MACE-MPA-0 (machine-learned potential) run on V2WTa2C5 (R-3m) (remark: without LO-TO splitting) finished: ω_max(Γ) = 640 cm⁻¹
PBEsol run on rhombohedral TaTiSi2 (R-3m), (0001) in-plane biaxial strain of -2% finished: cell volume per atom = 16.1 A^3/atom
PBEsol run on rhombohedral WCu (R-3m), (0001) in-plane biaxial strain of -2.25% finished: cell volume per atom = 13.5 A^3/atom
PBEsol run on K2NiF4-type Sr2ZrO4, P = 4 GPa finished: lattice constant a = 4.065 Å, length of lattice vector c = 12.53 Å, density ρ = 5.302 g/cm^3, average nearest-neighbour interatomic distance = 2.136 Å, minimum distance from O to its nearest neighbors = 2.033 Å, longest O–neighbour distance in the first coordination sphere = 2.339 Å
vdW-DF-cx run on trigonal Mo2S3Se (P3m1) finished: density of states N(E) averaged over approximately EF ± 0.2 eV = 0.429 states/eV per atom
PBEsol run on SnSi7C8 (Pm), +3% shear strain between [010] and [100] finished: orientationally averaged effective hole mass (harmonic average) = 0.665 m0, E(ε) − E(0) = 5.120 meV/atom, shear stress = 4.976 GPa
MACE-MPA-0 (machine-learned potential) run on monoclinic TaNbW2 (P2/m), (001) in-plane biaxial strain of -1% finished: cell volume per atom = 16.9 A^3/atom
PBEsol run on hexagonal Cu3Sn (P6_3/mmc) finished: theoretical energy band gap = 0.00 eV [measured: Cu3Sn (Cmcm): band gap = 0 eV (metallic, no gap)]
HSE06@PBE run on monoclinic HfZrCl8 (P2), +1.5% shear, axes [100] and [010] finished: theoretical energy band gap = 5.21 eV
PET-OMat-S+D3(BJ) (machine-learned potential) run on Zr3GeO8 (I-42m), +2.4% biaxial strain in the (001) plane, other dimensions held finished: E(ε) − E(0) = 20.57 meV/atom, direction-averaged in-plane stress σip (positive for tension) = 11.85 GPa
PET-OMat-S (machine-learned potential) run on hexagonal ZrCr3B2 (P6/mmm) finished: C44 = 127.4 GPa
PET-MAD-S 1.6 (machine-learned potential) run on SnSi3CGe3 (Cm), +1.2% uniaxial strain along [001] finished: E(ε) − E(0) = 1.330 meV/atom, σ (uniaxial, tension positive) = 1.761 GPa